When cubic Cs2AgSbCl6 is calculated with DFT (PBEsol), the electron effective mass m* is 0.35 m₀. Experiment gives unstrained WMoSe4 (alloy, P63/mmc) a smallest direct gap of 1.6 eV (80 K, reflectance). When WMoSe4 (tungsten molybdenum selenide) (space group P-6m2) (-2.4% isotropic strain within the (0001) plane) is calculated with HSE06@PBE (remark: doubtful: the step to a band edge, which was taken from another method's bands, may not hold here), the calculated minimum direct energy gap is 2.216 eV. When Ge (P63/mmc) is measured, a = 3.99, c = 13.107 Å (4-layer polytype, powder X-ray diffraction refinement). When Ge (cubic, Fd-3m) is measured, the density is 5.323 g/cm³ (298 K). We ran DFT (PBE) on 4H-Ge (space group P63/mmc) and found that its lattice parameter a is 4.069 angstrom, its cell length c is 13.31 angstrom, its density ρ is 5.056 g cm⁻³ and its avg. NN distance rNN is 2.488 angstrom. We ran HSE06@PBE on Pb2OS (space group P-4m2) and found that its calculated band gap Eg is 0.91 eV. We ran PBE+U on Mn2Sb2Fe2O9 (space group P21/c) and found that its largest local spin magnetic moment μ_spin is 4.200 μB. We ran DFT (PBEsol) on GaIn3O6 (gallium indium oxide) (space group R3) (remark: doubtful) and found that its reciprocal of the direction-averaged inverse hole effective mass is 1.662 m₀. We ran PET-OMat-S (machine-learned potential) on Co2HfPt2 intermetallic (space group I4/mmm) and found that its atomic volume is 15.7 Å³/atom. We ran DFT (r2SCAN) on In3GaAs4 (indium gallium arsenide) (space group R3m) (+0.8% isotropic strain within the (0001) plane) and found that its energy difference ΔE with respect to the unstrained lattice is 1.329 meV per atom and its mean biaxial stress (tension positive) is 0.973 GPa. We ran PET-OMAD-S (machine-learned potential) on TaNbAsP (space group Cm) (+0.75% axial strain in the [010] direction) and found that its atomic volume is 16.4 Å³/atom. We ran DFT (r2SCAN) on InAg3O2 (space group Cmme) (at 2 GPa) and found that its calculated band gap Eg is 0.00 eV. We ran HSE06@PBE on AlB2P2Sb (space group P3m1) and found that its calculated minimum direct energy gap is 1.271 eV. We ran HSE06@PBE on AlBN2 (space group P-4m2) (-1% isotropic strain within the (100) plane) and found that its calculated minimum direct energy gap is 4.332 eV. When WMo2 intermetallic (space group P-3m1) (+1.2% isotropic strain within the (0001) plane) is calculated with DFT (PBEsol), the DOS within ~0.2 eV of EF is 0.572 states/eV per atom, the average band velocity magnitude at EF is 7.358 10⁵ m/s, the energy difference ΔE with respect to the unstrained lattice is 5.894 meV per atom and the mean biaxial stress (tension positive) is 5.381 GPa. We ran DFT (PBEsol) on Cu2HfVO4 (space group P4/mmm) (at 8 GPa) and found that its dilatation ΔV/V is -3.386 %. We ran DFT (PBEsol) on HfZrVRe3 intermetallic (space group P63mc) (+1.5% isotropic strain within the (0001) plane) and found that its DOS within ~0.4 eV of EF is 0.787 states/eV per atom, its energy difference ΔE with respect to the unstrained lattice is 9.698 meV per atom and its mean biaxial stress (tension positive) is 6.169 GPa. We ran DFT (PBEsol) on Cu2GeO4 (space group I-42m) (on the lattice of Cu2SiO4) and found that its calculated band gap Eg is 0.00 eV. When TiW2Ta2 intermetallic (space group Cm) (-1.2% axial strain in the [001] direction) is calculated with DFT (PBE), the lattice parameter a is 13.41 angstrom, the b lattice parameter is 4.584 angstrom, the cell length c is 2.779 angstrom, the density ρ is 15.24 g cm⁻³, the avg. NN distance rNN is 2.767 angstrom and the minimum first-shell distance around W is 2.759 angstrom. When Ti3CoPd2Ge3 (titanium cobalt palladium germanide) (space group Amm2) (+2% axial strain in the [001] direction) is calculated with optB88-vdW, the DOS within ~0.2 eV of EF is 0.760 states/eV per atom, the energy difference ΔE with respect to the unstrained lattice is 1.930 meV per atom and the tension-positive uniaxial stress is 2.188 GPa. Experiment gives ScN (Fm-3m) a static permittivity of 29.5 (film, spectroscopic ellipsometry). We ran DFT (PBEsol) on ScN (scandium nitride) (space group P63mc) (same cell size and shape as GaN) and found that its low-frequency dielectric constant is 11.2. When rutile-type VF2 (-0.5% isotropic strain within the (001) plane) is calculated with DFT (PBE), the lowest zone-center optical phonon frequency (negative if imaginary) is 58.48 1/cm. We ran DFT (LDA) on WS2 (tungsten sulfide) (space group P63/mmc) (-2.4% isotropic strain within the (0001) plane) and found that its lowest zone-center optical phonon frequency (negative if imaginary) is 29.49 1/cm. We ran DFT (LDA) on SnGeSi2O8 (space group Imm2) (remark: doubtful: it includes the strain energy of another functional's geometry) and found that its enthalpy of formation is -2.52 eV atom⁻¹. When GaBNSb (space group R3m) (at a pressure of 6 GPa) is calculated with DFT (PBEsol), the DOS within ~0.2 eV of EF is 0.142 states/eV per atom. When SnWO5 (space group Pm) is calculated with RPBE (remark: doubtful: it includes the strain energy of another functional's geometry), the enthalpy of formation is -1.61 eV atom⁻¹. When Sr2SnGeF8 (space group P4mm) (on the lattice of Ba2SnGeF8) is calculated with r2SCAN+SOC (remark: doubtful: the result may have an error that comes from the set-up or the analysis), the electron effective mass m* is 0.86 m₀. We ran DFT (PBEsol) on TiVO4 (space group I-4m2) (+2.4% biaxial strain in the (110) plane) and found that its magnetic moment is 0.16 μB per atom. We ran WC on GaAlSbBi (space group P3m1) (+1.5% biaxial strain in the (0001) plane, other dimensions held) and found that its calculated band gap Eg is 0.00 eV. We ran PET-MAD-S 1.6 (machine-learned potential) on HfSi5N8 (space group Pm) and found that its lowest zone-center optical phonon frequency (negative if imaginary) is 61.76 1/cm. We ran DFT (r2SCAN) on VSnSe4 (vanadium tin selenide) (space group P2/m) and found that its calculated band gap Eg is 0.00 eV. We ran PBE+D3(BJ) on Nb3MoS8 (niobium molybdenum sulfide) (space group Cm) and found that its lattice parameter a is 11.88 angstrom, its b lattice parameter is 3.264 angstrom, its cell length c is 11.32 angstrom, its density ρ is 4.836 g cm⁻³, its avg. NN distance rNN is 2.435 angstrom and its interaxial angle β in the conventional cell is 99.06 deg. When KCrAs2O7 (space group C2) (-1.5% isotropic strain within the (001) plane) is calculated with SevenNet-0 (machine-learned potential) (remark: doubtful: the cells may differ in a second way, such as a distortion that only some of them made, so their differences needn't come from the stated change), the energy difference ΔE with respect to the unstrained lattice is 3.518 meV per atom and the mean biaxial stress (tension positive) is -0.411 GPa. Measurements on unstrained GaAs (F-43m) find a highest zone-centre phonon of 268.2 cm⁻¹ (far-infrared ellipsometry). When zinc-blende GaAs (space group F-43m) (+1.5% biaxial strain in the (110) plane, other dimensions held) is calculated with bond-order (force field) (remark: without LO-TO splitting), the top zone-centre optical mode is 296 1/cm.